* K<sub>2</sub>CuIrH<sub>6</sub> (P-3m1, no. 164), biaxial ε<sub>∥</sub> = +1%, (0001) plane: HSE strain normal to the (0001) plane 0.010 %
* MgTiRhTl (F-43m, no. 216): LDA formation energy -0.25 eV per atom
* CsAuICl (Cm): SevenNet-0 (machine-learned potential) (remark: doubtful: it relaxed to a cell whose proportions differ from the given one's by over 8%) lowest optical phonon at the zone centre (negative if imaginary) 32.99 cm⁻¹
* BiAsSe (C2/m, no. 12), at 1 GPa: PBEsol+D3(BJ) volume 25.1 Å³ per atom
* Cu<sub>3</sub>TaS<sub>3</sub>Se (R3m, no. 160): GW (G0W0@r²SCAN) computed smallest direct gap 3.017 eV
* Hf<sub>2</sub>MoN (Immm, no. 71): LDA density of states within about 0.2 eV of the Fermi level 0.677 states/eV per atom, mean Fermi velocity 3.048 10⁵ m/s
* Zr<sub>4</sub>PdAg (Cmmm, no. 65): r²SCAN lowest optical phonon at the zone centre (negative if imaginary) 23.57 cm⁻¹
* CuGa<sub>3</sub>P<sub>2</sub>Se<sub>2</sub> (P-4m2, no. 115): GGA-PBEsol elastic constant C13 60.12 GPa, elastic constant C33 113.5 GPa, elastic constant C44 50.75 GPa, Poisson's ratio (Hill average) 0.282, longitudinal speed of sound in a polycrystal 5.153 km/s, transverse speed of sound in a polycrystal 2.838 km/s
* ZrTiSe2Te2 (P3m1): r²SCAN+D3(BJ) lowest optical phonon at the zone centre (negative if imaginary) 25.08 cm⁻¹
* Sc<sub>3</sub>S<sub>2</sub> (R-3m, no. 166), sheared by +6.75% between the [11-20] and [0001] axes: HSE lowest optical phonon at the zone centre (negative if imaginary) 117.1 cm⁻¹
* AgSnF<sub>6</sub> (P-1, no. 2), biaxial ε<sub>∥</sub> = +1.5%, (001) plane: GGA-PBEsol density of states within about 0.2 eV of the Fermi level 0.591 states/eV per atom, energy relative to the unstrained cell 0.205 meV/atom, mean in-plane stress, positive in tension 0.171 GPa
* BaNa<sub>2</sub>Y (P4/mmm, no. 123), lattice parameters set to BaCa<sub>2</sub>Y values: GGA-PBEsol density of states within about 0.2 eV of the Fermi level 1.698 states/eV per atom, mean Fermi velocity 2.329 10⁵ m/s, Drude plasma energy (mean over directions) 3.013 eV, Drude plasma energy (in the basal plane) 3.133 eV, Drude plasma energy (along c) 2.756 eV, resistivity times mean free path, ρλ (mean over directions) 16.10 10⁻¹⁶ Ω m²
* Cs2K2ZnP2 (R-3m), -0.75% biaxial strain in the (11-20) plane: GGA-PBEsol energy relative to the unstrained cell 0.439 meV/atom, mean in-plane stress, positive in tension -0.256 GPa
* Ca<sub>2</sub>PdGe (Amm2, no. 38): GGA-PBEsol density of states within about 0.2 eV of the Fermi level 0.652 states/eV per atom, mean Fermi velocity 3.935 10⁵ m/s, shear modulus (Hill average) 16.28 GPa, Young's modulus (Hill average) 43.69 GPa, Drude plasma energy (mean over directions) 3.853 eV, resistivity times mean free path, ρλ (mean over directions) 16.53 10⁻¹⁶ Ω m²
* KNaCu2Se2 (P-3m1): PET-OMat-S (machine-learned potential) bulk modulus 38 GPa
* Mg2Y2Au2AgZn (P-4m2): HSE formation energy -0.57 eV per atom
* LaYAl<sub>2</sub> (P4/mmm, no. 123): HSE bulk modulus 59 GPa
* CoTeI (Pmmn): LDA (remark: doubtful: it includes the strain energy of another functional's geometry) formation energy -0.31 eV per atom
* ordered Mo<sub>0.4</sub>W<sub>0.6</sub>C (Amm2, no. 38), lattice parameters set to Ta<sub>2</sub>W<sub>3</sub>C<sub>5</sub> values: GGA-PBEsol electron-phonon coupling constant λ 0.170, electrons' mean free path at 300 K 19.95 nm
* CdAlSbTe (R3m, no. 160): GGA-PBEsol elastic constant C33 88.15 GPa, elastic constant C44 18.20 GPa, Poisson's ratio (Hill average) 0.307, longitudinal speed of sound in a polycrystal 3.823 km/s, transverse speed of sound in a polycrystal 2.016 km/s, elastic Debye temperature 212.5 K
* SrIn<sub>2</sub>O<sub>4</sub> (P2<sub>1</sub>, no. 4): DSH computed band gap 4.07 eV; vs measured: SrIn2O4 (orthorhombic, Pnma): band gap 3.67 eV (powder, diffuse reflectance)
* Cu<sub>2</sub>MoBr<sub>6</sub> (R-3, no. 148), biaxial ε<sub>∥</sub> = -2.4%, (0001) plane: r²SCAN+D3(BJ) computed band gap 0.00 eV
* Fe<sub>3</sub>Ge (Fm-3m, no. 225), biaxial ε<sub>∥</sub> = +1%, (110) plane: WC magnetic moment 1.41 μB per atom; vs measured: unstrained Fe3Ge (Fm-3m): saturation moment per atom 1.323 μB (saturation magnetisation)
* LaHg<sub>3</sub>Al (I4mm, no. 107), biaxial ε<sub>∥</sub> = -0.5%, (001) plane: HSE volume 24.1 Å³ per atom
* Mg2Cd2HgTe5 (R3m), -3.6% biaxial strain in the (0001) plane, other dimensions held: AM05 energy relative to the unstrained cell 27.64 meV/atom, mean in-plane stress, positive in tension -3.849 GPa
* Fr<sub>2</sub>RbBiH<sub>6</sub> (Fm-3m, no. 225): GGA-PBEsol highest zone-centre vibration of the computed cell 1226 cm⁻¹, Poisson's ratio (Hill average) 0.269, longitudinal speed of sound in a polycrystal 2.267 km/s, transverse speed of sound in a polycrystal 1.275 km/s, elastic Debye temperature 147.3 K
* BiSb<sub>3</sub>Se<sub>6</sub> (Pm, no. 6): SCAN+rVV10 volume 27.7 Å³ per atom
* Ti<sub>5</sub>Co (P4/mmm, no. 123): HSE formation energy -0.11 eV per atom
* LaLuCu<sub>2</sub>O<sub>2</sub>Se<sub>2</sub> (P4mm, no. 99), biaxial ε<sub>∥</sub> = -1%, (100) plane: r²SCAN+D4 volume 16.5 Å³ per atom
* RbKMgGeO<sub>4</sub> (I-4, no. 82): r²SCAN+D3(BJ)-ATM mean electronic relative permittivity 2.703, long-wavelength refractive index (mean over directions) 1.644, birefringence (extraordinary less ordinary index) -0.014
* Nb<sub>5</sub>Cr (Cmmm, no. 65), biaxial ε<sub>∥</sub> = -3.6%, (010) plane: HSE12s computed band gap 0.00 eV
* K<sub>2</sub>BiF<sub>6</sub> (P-3m1, no. 164): r²SCAN density 4.526 g/cm³, mean distance to the nearest neighbour 2.269 Å, lattice constant a 6.110 Å, lattice constant c 4.552 Å, mean distance from K to its 12 nearest neighbours 2.952 Å